Simulation summary

Compound, Symmetry, Method, Reuss lower bound on the bulk modulus at T = 300 K from GGA-PBEsol [GPa], observed
Y₄Ni₂C₅, Pmm2, "PBEsol, Reuss's bound at 300 K", 136.3, -
La₄Ge₃, I4̄3d, "PBEsol, Reuss's bound at 300 K", 52.2, -
Ca2RuH6, Fm-3m, "PBEsol, Reuss's bound at 300 K", 54, -
B2 ScCd, Pm-3m, "PBEsol, Reuss's bound at 300 K", 72, -
HgTl₃Bi, R3m, "PBEsol, Reuss's bound at 300 K", 32, -
LaPt, Fm3̄m, "PBEsol, Reuss's bound at 300 K", 81.7, -
NbO (niobium monoxide), Pm3̄m, "PBEsol, Reuss's bound at 300 K", 256, -
PrPd₂Hg₄Tl₃, Amm2, "PBEsol, Reuss's bound at 300 K", 57.3, -
YbPdSn, Pnma, "PBEsol, Reuss's bound at 300 K", 80.4, -
LiMgGa₄, P6̄m2, "PBEsol, Reuss's bound at 300 K", 51, -
ThCuPO, P4/nmm, "PBEsol, Reuss's bound at 300 K", 146, -
Y₂CO, R3̄m, "PBEsol, Reuss's bound at 300 K", 133.9, -
LaIrSi₃, I4mm, "PBEsol, Reuss's bound at 300 K", 129, -
La₂ThBe₃Si₃, P6₃/mcm, "PBEsol, Reuss's bound at 300 K", 91.3, -
zincblende GeSi, F4̄3m, "PBEsol, Reuss's bound at 300 K", 79, -
MoP₂ (molybdenum diphosphide), P6̄m2, "PBEsol, Reuss's bound at 300 K", 137.7, MoP2 (Cmc21): bulk modulus 238 GPa (equation-of-state fit to compression data)
Dy₂Cu₂As, P6₃/mmc, "PBEsol, Reuss's bound at 300 K", 86, -
Zn₂Al, Cmmm, "PBEsol, Reuss's bound at 300 K", 78, -
Th2Pd3Ge4, Cmcm, "PBEsol, Reuss's bound at 300 K", 130.5, -
GdCo₄B₄, P4₂/nmc, "PBEsol, Reuss's bound at 300 K", 240, -
Ba3SnO, P63/m, "PBEsol, Reuss's bound at 300 K", 27.3, -
ErSi, Cmcm, "PBEsol, Reuss's bound at 300 K", 98, -
LaRuSi2, P21/m, "PBEsol, Reuss's bound at 300 K", 124.3, -
LaNi₂P₂, I4/mmm, "PBEsol, Reuss's bound at 300 K", 118.6, -
Ba4Sb3, I-43d, "PBEsol, Reuss's bound at 300 K", 28.1, -
Rh2Te3, R-3, "PBEsol, Reuss's bound at 300 K", 76, -
C14 ErMg₂, -, "PBEsol, Reuss's bound at 300 K", 43.2, -
Hg₃Tl, Pm3̄m, "PBEsol, Reuss's bound at 300 K", 28, -
CdIn, P4/mmm, "PBEsol, Reuss's bound at 300 K", 40, -
Tm₄IrHg₃, Cmmm, "PBEsol, Reuss's bound at 300 K", 85.8, -
Hf₅Ge₃C, P6₃/mcm, "PBEsol, Reuss's bound at 300 K", 149.9, -
ScB₂C₂, Pbam, "PBEsol, Reuss's bound at 300 K", 166.1, -